DFT results

Compound	Symmetry	Case	lab value	Theory	Remark	Formation energy from the elements [eV per atom]
HfZrTiSe6	R3	-	-	MACE-MPA-0 (machine-learned potential)	doubtful: it includes the strain energy of another functional's geometry	-1.23
In4Te2SeS	Pm	sheet, 1 layer	-	vdW-DF	doubtful: it includes the strain energy of another functional's geometry	-0.38
Ti2InC	P63/mmc	-	-	PBEsol	-	-0.77
Mo$_{2}$O$_{9}$Re	P$\bar{3}$m1, #164	-	-	TPSS	doubtful: it includes the strain energy of another functional's geometry	-1.75
AgH$_{4}$LiN$_{2}$	Fdd2, #43	-	-	r2SCAN	doubtful: it includes the strain energy of another functional's geometry	-0.21
brizziite (sodium antimonate)	-	-	-	MACE-MPA-0 (machine-learned potential)	-	-1.80
indium monosulfide (InS)	P6$_{3}$/mmc, #194	two-dimensional structure, 1 layer thick	-	r2SCAN	doubtful: it includes the strain energy of another functional's geometry	-0.70
CuO$_{2}$Sn	P4mm, #99	two-dimensional structure, 1 layer thick	-	PBE+D3(BJ)	-	-0.74
ordered InP$_{0.5}$Sb$_{0.5}$	R$\bar{3}$m, #166	-	-	PET-OMAD-S (machine-learned potential)	-	-0.01
titanium orthosilicate (TiSiO$_{4}$)	P2$_{1}$, #4	-	-	AM05	doubtful: it includes the strain energy of another functional's geometry	-2.90
η-AuSn$_{4}$	Ccce, #68	-	AuSn4 (Aea2): formation enthalpy = -39.5 kJ/mol, or -0.0819 eV per atom (by solution calorimetry)	r2SCAN	doubtful: it includes the strain energy of another functional's geometry	0.02
RuVO3	R3c	-	-	revPBE	doubtful: it includes the strain energy of another functional's geometry	-1.51
Sn3SiGe4	P-43m	-	-	r2SCAN	-	0.06
Mn3FeCo4B4	Amm2	-	-	PBEsol	-	-0.37
LiNa$_{3}$Nb$_{4}$O$_{12}$	R3, #146	-	-	SevenNet-l3i5 (machine-learned potential)	-	-2.42
LGSe (LiGaSe$_{2}$)	R3m, #160	-	-	MS2	doubtful: it includes the strain energy of another functional's geometry	-0.84
HTaV	Cm, #8	-	-	PBEsol	-	-0.17
zero-dimensional perovskite tetracesium lead hexabromide	R$\bar{3}$c, #167	-	-	PBE	-	-1.68
C$_{8}$Hf$_{6}$TaW	I4/mmm, #139	-	-	PBEsol	-	-0.83
molybdenum ditelluride (MoTe$_{2}$)	P2$_{1}$/m, #11	-	formation enthalpy = -84 kJ/mol, or -0.2902 eV/atom (powder, 298.15 K, quoted from O'Hare and Hope)	PET-OMat-S (machine-learned potential)	doubtful: it includes the strain energy of another functional's geometry	-0.24
Al$_{2}$As$_{5}$B$_{3}$	C2, #5	-	-	r2SCAN	-	-0.16
tin disulfide (SnS$_{2}$)	Fd$\bar{3}$m, #227	-	SnS2 (P-3m1): formation enthalpy = -154 kJ/mol (298 K)	PET-OMAD-S (machine-learned potential)	-	-0.44
Hf2Pd	I4/mmm	-	-	PBE	doubtful: it includes the strain energy of another functional's geometry	-0.51
CsRbPdHgI6	I-4m2	-	-	PBE	-	-0.89